First-principles data

Crystal	Space group	Case	experiment	Theory	Remark	Result
ZrSn2S3Se3	No. 8	two-dimensional crystal, 1L	-	rev-vdW-DF2	doubtful	electron affinity 5.70 eV
NbWAl6	P4/mmm	Zn substituting for Al (next to 8 Al and 4 W), 2.08% Zn	-	DFT-PBEsol	-	density of states within about 0.4 eV of the Fermi level 0.399 states/eV per atom
Mn3Fe3Co2	No. 115	-	-	MACE-MPA-0 (machine-learned potential)	-	shear modulus (Hill average) 78.02 GPa; Young's modulus (Hill average) 196.5 GPa; elastic constant C11 281.9 GPa; elastic constant C12 3.80 GPa; elastic constant C13 119.4 GPa; elastic constant C33 176.2 GPa
silver(I) chloride (AgCl)	-	(001)-oriented film, thickness ≈ 11 Å, Cu substituted for the outermost Ag	-	SCAN	-	ionization potential 5.38 eV
θ-aluminum oxide	No. 12	(1 0 0) slab, film thickness 5.8 Å	-	DFT-PBE	-	mean distance to the nearest neighbour 1.802 Å; distance between the film's outermost nuclei 3.936 Å; shortest distance between two atoms 1.783 Å
Sc3InN4	R-3m	neutral In vacancy, 32-atom cell, from the pure elements	-	DFT-r2SCAN	-	formation energy 5.51 eV
ordered Sc0.5In0.5N	-	(110)-oriented film, film thickness ~9 Å, {100}-oriented with respect to the parent cubic axes, Y in place of the outermost Sc	-	HSEsol	-	calculated band gap 0.65 eV
ordered Cd0.5Zn0.5Se	No. 8	(0 1 0) slab, film thickness 8.3 Å	bulk Cd0.5Zn0.5Se (alloy, F-43m): band gap 2.1 eV (experimental value quoted from Adachi's 2009 compilation)	PBE0@PBE	-	calculated smallest direct gap 3.344 eV
Ga3AlN4	Cmmm	C substituting for N (next to 1 Al and 5 Ga), 6.25% C	-	DFT-PBE	-	lattice constant a 5.975 Å; lattice constant b 8.503 Å; lattice constant c 2.995 Å; mean distance from the doped site to its 6 nearest neighbours 2.117 Å; change in volume per atom 0.865 %
Zr2Mo2S7Br	No. 156	middle pair	-	PBE+D3(BJ)	doubtful	density of states within about 0.4 eV of the Fermi level 0.366 states/eV per atom
Si3H	-	neutral H vacancy in a sheet, 32-atom cell	-	HSE06@PBE	-	calculated widest gap near the Fermi level 0.995 eV; calculated gap between filled and empty levels 0.995 eV; net spin moment of the cell 1 μB; largest spin moment on one atom 0.221 μB
CsLiS	No. 194	(11-20) slab, film thickness 4.3 Å	-	DFT-PBEsol	-	ionization potential 3.40 eV
InAlS2O	No. 5	-	-	RPBE+D3	doubtful: it includes the strain energy of another functional's geometry	formation energy -1.19 eV per atom
Mo	Im-3m	-	volume 15.59 Å³/atom (diffraction)	optB86b-vdW	-	volume 15.6 Å³ per atom
SnGeSiN4	No. 9	-	-	DFT-r2SCAN	doubtful: it includes the strain energy of another functional's geometry	formation energy -0.29 eV per atom
TiSiC2	No. 160	neutral C vacancy (V_C) (next to 1 Si and 3 Ti), 28 atoms/cell	-	DFT-PBEsol	-	mean outward shift of the defect site's first shell of neighbours -0.027 Å; largest shift of a host atom 0.145 Å